First-principles data

optB88-vdW predicts that ilmenite-type ZnGeO3 (R-3) has a calculated minimum vertical band gap of 2.215 eV.
RS-DDH gives Na2ThP2 (P-3m1, no. 164) (+1.5% uniaxial deformation along [0001]) a calculated minimum vertical band gap of 2.333 eV.
SOGGA11-X gives MoO2 (R3m) a calculated minimum vertical band gap of 3.955 eV.
Experimentally, ZnSnP2 (I-42d) has a band gap of 1.45 eV (298 K). HSE12 predicts that chalcopyrite ZnSnP2 (I-42d, no. 122) has a calculated minimum vertical band gap of 1.988 eV.
DSH gives Sn2ZrS3Se3 (P3m1, no. 156) (at 1 gigapascals) a calculated minimum vertical band gap of 2.066 eV.
HSE12 gives V2MoO8 (Cmm2, no. 35) a calculated minimum vertical band gap of 3.087 eV.
DD-RSH-CAM gives La2O2Te (I4/mmm, no. 139) a calculated minimum vertical band gap of 3.268 eV.
mTASK gives K2Cd2SnTe4 (C2/m) a calculated minimum vertical band gap of 1.819 eV.
As measured, unstrained Sr3Al2O6 (Pa-3) has a band gap of 6.3 eV. mBJ predicts that Sr3Al2O6 (I4/mmm, no. 139) (-0.8% (001) biaxial strain) has a calculated minimum vertical band gap of 4.256 eV.
LAK gives ordered AlP0.75Sb0.25 (Amm2, no. 38) (-1.2% uniaxial deformation along [100]) a calculated minimum vertical band gap of 1.012 eV.
HSE06+D3(BJ) gives ordered GaSe0.5S0.5 (P3m1, no. 156) (+1% uniaxial deformation along [1-100]) a calculated minimum vertical band gap of 2.103 eV, a strain energy E_s of 0.725 meV atom⁻¹ and a σ (uniaxial, tension positive) of 1.046 GPa.
DFT-LDA gives Ge2SSe3 (Cm) (-1.2% biaxial strain in the (001) plane) a calculated minimum vertical band gap of 0.953 eV.
DD-RSH-CAM predicts that LiAgAl2Se4 (I-42m, no. 121) (strained +1.8% in shear between [110] and [001]) has a calculated minimum vertical band gap of 3.152 eV.
B3PW91 predicts that B2PAs (P-4m2) has a calculated minimum vertical band gap of 2.575 eV.
DD-RSH-CAM+SOC gives FrLi3S2 (P-3m1, no. 164) a calculated minimum vertical band gap of 5.271 eV.
When CuInSe2 (chalcopyrite, I-42d) at ambient pressure is measured, the band gap is 1.02 eV (approximate). r2SCAN0 gives CuInSe2 (Pm) (at 0.5 GPa) a calculated minimum vertical band gap of 1.760 eV.
DFT (PBEsol) gives ordered Mg0.2Cd0.2Hg0.6S (R3m, no. 160) (-1.5% (10-10) biaxial strain) (remark: doubtful: the gap is so narrow that the bands may be crossed or inverted) a calculated minimum vertical band gap of 0.111 eV.
RS-DDH+SOC gives Na2Li2SnO4 (C2/m, no. 12) a calculated minimum vertical band gap of 5.310 eV.
CAM-B3LYP predicts that In2Ga2PAs3 (P3m1) (+3.6% uniaxial strain along [0001]) has a calculated minimum vertical band gap of 2.436 eV, a strain energy E_s of 14.23 meV atom⁻¹ and a σ (uniaxial, tension positive) of 5.170 GPa.
In the lab, unstrained AgAlSe2 (I-42d) shows a band gap of 2.55 eV. GW (G₀W₀@HSE06) predicts that AgAlSe2 (P3m1) (-0.75% uniaxial strain along [1-100]) has a calculated minimum vertical band gap of 2.330 eV.
rVV10 predicts that PtSeSO8 (Cm, no. 8) has a calculated minimum vertical band gap of 1.786 eV.
OFR2 predicts that Sr2AlNbO6 (P4/mmm, no. 123) (remark: doubtful: the cell's symmetry or starting geometry may have kept it from a lower structure) has a calculated minimum vertical band gap of 1.285 eV.
r2SCAN meta-GGA predicts that SrZnGa2O5 (C2, no. 5) has a calculated minimum vertical band gap of 2.433 eV.
r2SCAN+D3(BJ)-ATM predicts that Y3Si2N3O4 (I-4m2, no. 119) (lattice parameters set to La3Si2N3O4 values) has a calculated minimum vertical band gap of 2.410 eV.